CaZn₂Sb₂ (space group P3̄m1), +3% (0001) biaxial strain by DFT (LDA) -> mean atomic volume 25 Å^3/atom [experimental value: unstrained CaZn2Sb2 (P-3m1): volume 25.50 Å³/atom (diffraction)]
CdGeCO (space group P3m1), fixed SnGeCO cell by DFT-r2SCAN -> mean density of states in a window of roughly ±0.2 eV centred on E_F 0.502 states/eV per atom, avg. Fermi velocity v_F 3.819 10⁵ m/s
TlNiTi₃O₈ (space group Cm) by PBE+U -> mean atomic volume 12 Å^3/atom
Li3Cr3VO8 (space group C2/m) by PBE+U -> formation enthalpy -2.4 eV/atom
BaSb₂O₆ (space group P3̄1m) by RPBE -> mean atomic volume 17 Å^3/atom [experimental value: volume 15.59 Å³/atom (294 K, diffraction)]
Nb₂CoInS₂ (space group Pm), +1.5% (001) biaxial strain by DFT-PBE -> unit cell dimension a 5.331 Å, lattice parameter b 3.338 Å, lattice constant c 6.092 Å, theoretical density 6.929 g/cm³, average nearest-neighbour interatomic distance 2.359 Å, min. In–1NN distance 2.579 Å
zinc-blende SiGe, -1.6% (110) biaxial strain by MS2 -> elastic strain energy 7.308 meV/atom, average of the two in-plane principal stresses (tension taken as positive) -3.387 GPa
Ca₂OF₂ (space group Cmmm), under 4.5 GPa by DFT-r2SCAN -> longest Ca bond length in the first coordination shell 2.418 Å, volume change -6.185 %